| formula | space group | case | measured | theory | remark | result |
|---|---|---|---|---|---|---|
| KTaO3 | Pm-3m | +3.6% shear strain between [001] and [110] | unstrained KTaO3 (Pm-3m): electronic permittivity = 4.3 (single crystal, infrared reflectivity); unstrained KTaO3 (cubic, Pm-3m): refractive index = 2.24 (single crystal, at 623 nm) | DFT (r2SCAN) | - | average ε∞ 4.919; direction-averaged n(0) 2.218 |
| Na2AgP | Cmcm | - | - | DFT (PBEsol) | doubtful | average ε∞ 10.75; orientation-averaged phonon thermal conductivity at 300 K 1.728 W/(m K); isotopically pure lattice thermal conductivity κ_pure at 300 K, averaged over x, y and z 1.730 W/(m K); direction-averaged n(0) 3.278 |
| Y4SiGe3O14 | Pm | - | - | SOGGA11 | - | average ε∞ 3.290; direction-averaged n(0) 1.814 |
| KRb3Pt2H4 | P-4m2 | - | - | r2SCAN+D3(BJ) | - | average ε∞ 3.221; direction-averaged n(0) 1.795; birefringence Δn (ne − no) -0.018 |
| Cs2SeI4 | I4/mmm | (001) biaxial strain, ε = +2.4% | - | SOGGA | - | average ε∞ 3.591; direction-averaged n(0) 1.895 |
| Na2LiVS2Se2 | P2 | - | - | DFT (PBEsol) | - | average ε∞ 2.822; direction-averaged n(0) 1.680 |
| Sr3Sc2O5Se | P4/mmm | on the lattice of Sr3Sc2O5Te | - | r2SCAN+D3(BJ)-ATM | - | average ε∞ 4.337; direction-averaged n(0) 2.082; birefringence Δn (ne − no) -0.001 |
| BaCaCdSe3 | Cmcm | in the BaCaCdS3 lattice | - | r2SCAN+D3(BJ) | - | average ε∞ 5.885; direction-averaged n(0) 2.426 |
| ordered Cd0.5Hg0.5S | C2 | (010) biaxial strain, ε = +1.2% | - | DFT (r2SCAN) | doubtful | average ε∞ 7.620; direction-averaged n(0) 2.760 |
| CdHgZn2S4 | R3m | - | - | DFT (PBEsol) | doubtful | average ε∞ 7.413; orientation-averaged phonon thermal conductivity at 300 K 2.132 W/(m K); phonon thermal conductivity perpendicular to the c-axis at 300 K 2.633 W/(m K); κL along the c axis at 300 K 1.132 W/(m K); isotopically pure lattice thermal conductivity κ_pure at 300 K, averaged over x, y and z 2.174 W/(m K); direction-averaged n(0) 2.723 |
| ZnGa2S2Te2 | C2 | - | - | DFT (PBEsol) | doubtful | average ε∞ 8.728; direction-averaged n(0) 2.954 |
| Bi2O2S | Pnnm | - | - | r2SCAN+D3(BJ)-ATM | - | average ε∞ 9.359; direction-averaged n(0) 3.059 |
| LiSr4B3N6 | Im-3m | - | - | DFT (PBEsol) | - | average ε∞ 4.303; direction-averaged n(0) 2.074; birefringence Δn (ne − no) 0.000 |
| SiO2 | I-42d | - | SiO2 (amorphous): electronic permittivity = 2.25; SiO2 (quartz, P3121): refractive index = 1.553 (at 589.3 nm, 293 K), size of the birefringence = 0.009 (amethyst quartz) | DFT (PBEsol) | - | average ε∞ 2.238; direction-averaged n(0) 1.496; birefringence Δn (ne − no) 0.003 |
| LaScGeO5 | C2/c | - | - | DFT (PBEsol) | - | average ε∞ 4.222; direction-averaged n(0) 2.055 |
| BeMgCd2Te4 | P-42m | - | - | DFT-LDA | doubtful | average ε∞ 7.890; direction-averaged n(0) 2.809; birefringence Δn (ne − no) 0.018 |